First-principles data

formula & space group & system & theory & remark & atomic volume [Å³/atom] & measured \\
\hline
wurtsalt ZrZnN2 & - & -1.5% biaxial strain parallel to (0001) & SCAN & - & 12.0 & - \\
sodium lanthanum titanate (NaLaTi2O6) & R3, rhombohedral & - & HSE12s & doubtful & 11.3 & - \\
BaAs3 (barium arsenide) & C2/m, monoclinic & -0.8% biaxial strain parallel to (001) & r2SCAN & - & 27.8 & - \\
LaBiAl2O6 (lanthanum bismuth aluminum oxide) & Imm2, orthorhombic & [100] axis strained uniaxially by +3% & HSE06 & - & 11.1 & - \\
La2FeNiO6 (lanthanum iron nickel oxide) & R-3, rhombohedral & - & PBEsol & - & 11.1 & - \\
HfNiC (hafnium nickel carbide) & P-62m, hexagonal & - & PBEsol & - & 10.9 & - \\
Mg5ZnSe2Te4 & P3m1 & - & PBEsol & - & 29.9 & - \\
AuSO4 & I-4 & - & r2SCAN & - & 13.4 & AuSO4 (Pbca): volume 14.71 Å³/atom (diffraction) \\
niobium gallium carbide MAX phase & P63/mmc, hexagonal & -0.75% biaxial strain parallel to (0001) & HISS & - & 14.0 & - \\
BaLiN (barium lithium nitride) & I4mm, tetragonal & - & AM05 & - & 19.1 & - \\
La2YO3 (lanthanum yttrium oxide) & P-3m1, trigonal & -2.4% biaxial strain parallel to (0001) & HSE06 & - & 15.5 & - \\
Zn2SnSiP4 & I-4 & - & HSE06 & - & 20.9 & - \\
Ru2LaGeP & I4mm, tetragonal & -1% biaxial strain parallel to (001) & PBEsol & - & 17.2 & - \\
ZrCu6Al & P4/mmm & - & MACE-MPA-0 (machine-learned potential) & - & 13.8 & - \\
CuHfSn intermetallic & P63mc, hexagonal & - & PET-OMat-S (machine-learned potential) & - & 18.7 & - \\
YRh2Ga2 intermetallic & Fmmm, orthorhombic & - & vdW-DF2 & - & 19.4 & - \\